Simulation summary

formula, space group, case, method, remark, calculated bandgap energy [eV], observed
Ra4Sr2Se5S, C2/m, -, optB88-vdW, -, 2.15, -
Ni4N, Pm-3m, +1.2% biaxial strain in the (001) plane, PBEsol+DMFT, -, 0.00, -
SrMg₅Bi₄, #164, -, HSE06, -, 0.56, -
TaV₂SiC₄, #156, "+2% biaxial strain in the (10-10) plane, other dimensions held", HISS, -, 0.00, -
Sc₂GaAlN₄, #123, at 4.5 GPa, r2SCAN, -, 0.90, -
SiGe₅P₈, #9, -, HSE06, -, 0.87, -
InGaBAlP₄, #6, -, mTASK, -, 1.36, -
TaMoW₈, #2, -, HSE06, -, 0.00, -
Ba₂GaO₃Cl, #129, on the lattice of Ba2ScO3Cl, OFR2, -, 1.56, -
MoN₂F₄, #2, +0.8% uniaxial strain along [100], rVV10, doubtful: the gap is so narrow that the bands may be crossed or inverted, 0.08, -
BaZrO3, I4/mcm, -, PBEsol, -, 3.26, "BaZrO3 (Pm-3m): band gap 5.1 eV (powder, UV-vis diffuse reflectance)"
Si2CN4, Aea2, "+1% biaxial strain in the (001) plane, other dimensions held", HSE06, -, 5.77, -